CuBSe2 in C2/m, no. 12; DFT (r2SCAN); volume: 19 A^3/atom
MnIrCoGe in F-43m, at 9 GPa; DFT (r2SCAN); volume: 13 A^3/atom
Mg2ZnO3 in Immm, no. 71, +1.6% strain applied along the [001] axis; rigid-ion Morse (force field); volume: 9 A^3/atom
LaSiAl3 in I4mm, no. 107; OFR2; volume: 20 A^3/atom
TiTaNb2 in Fm-3m, no. 225; DFT (LDA); volume: 17 A^3/atom
MgLiVO4 in Cmcm, at 10 GPa; DFT (PBEsol); volume: 10 A^3/atom [experiment: MgLiVO4 (Cmcm) at ambient pressure: volume 10.80 Å³/atom (293 K, diffraction)]
Ti2V3C4 in C2/m, no. 12, pressure: 4 GPa; HISS; volume: 10 A^3/atom
AgCuHgSnTe4 in I-4, at 2 GPa; DFT (r2SCAN); volume: 31 A^3/atom
CdAu2Ag6Zn3 in C2/m, no. 12; DFT (PBEsol); volume: 16 A^3/atom
Ag2HgGeS2Te2 in Fmm2, no. 42; hybrid DFT (HSE06); volume: 28 A^3/atom
YZrNi4Ga2 in P-6m2, no. 187; hybrid DFT (HSE06); volume: 15 A^3/atom
rhombohedral LaFeO3, biaxially strained by -1.2% in the (0001) plane; DFT (r2SCAN); volume: 12 A^3/atom [experiment: unstrained LaFeO3 (Pnma): volume 12.14 Å³/atom (275 K, diffraction)]